First-principles data

## C14 Laves phase CaCd<sub>2</sub>(10-10) surface, 5.1 Å slab
hybrid DFT (HSE06) results
remark: doubtful
mean density of states in a window of roughly ±0.2 eV centred on E<sub>F</sub>: 0.595 states/eV per atom

## MgZn<sub>2</sub>O<sub>3</sub> (P-3m1, trigonal), neutral missing Mg atom (VMg), 24-atom supercell
DFT (PBEsol) results
theoretical maximum bandgap in the neighbourhood of the Fermi energy: 1.991 eV
theoretical HOMO-LUMO energy gap ΔE<sub>HL</sub>: 0.000 eV
measured: MgZn2O3 (alloy, P63mc): band gap = 3.99 eV (film, optical transmission)

## ScCu<sub>2</sub>O<sub>4</sub> (C2/c, monoclinic)
DFT (r2SCAN) results
lattice parameter a: 7.676 Å
unit cell dimension b: 9.354 Å
c-axis length: 5.429 Å

## CaMgZn<sub>2</sub>Al(100) surface (I-4m2, tetragonal), 8.4 Å slab
hybrid DFT (HSE06) results
remark: doubtful: it includes the strain energy of another functional's geometry
surface energy σ: 0.93 J m⁻²